DFT results

the molybdenum beryllium carbide MoBe₄C₃ (P6₃/mmc, hexagonal) was studied in r2SCAN, where its bulk modulus equals 251 GPa.
Measurements on LaNiO3 (R-3c) find a bulk modulus of 188 GPa (powder, room-temperature measurement). Within r2SCAN, LaNiO3 (R-3c) is found to have a bulk modulus of 186 GPa.
Within r2SCAN+rVV10, the lithium aluminum titanium oxide LiAlTiO₄ (Pmc2₁, orthorhombic) is found to have a bulk modulus of 181 GPa.
Within r2SCAN, the strontium mercury oxide SrHgO₂ (P6₃/mmc, hexagonal) is found to have a bulk modulus of 63 GPa.
NaTaO₂(OH)₂ (Fdd2, orthorhombic) was studied in r2SCAN+rVV10, where its bulk modulus equals 118 GPa.
the potassium barium tungsten oxide K₂Ba₄W₂O₁₁ (P1, triclinic) was studied in r2SCAN, where its bulk modulus equals 61 GPa.
Within r2SCAN, L21 Ni₂TiSn is found to have a bulk modulus of 173 GPa.
CdSb₂O₆ (P3̄1m, trigonal) was studied in r2SCAN+rVV10, where its bulk modulus equals 134 GPa.
lutetium pyrosilicate (C2/m, monoclinic) was studied in r2SCAN, where its bulk modulus equals 160 GPa.
the chromium manganese boride CrMnB₈ (P2/m, monoclinic) was studied in r2SCAN, where its bulk modulus equals 281 GPa.
As measured, GaF3 (R-3c) has a bulk modulus of 28 GPa (powder, angle-dispersive X-ray diffraction up to 10 GPa). alpha-gallium trifluoride was studied in PBE, where its bulk modulus equals 36 GPa.
Within PBE, ZrVF6 (Fm-3m) is found to have a bulk modulus of 77 GPa.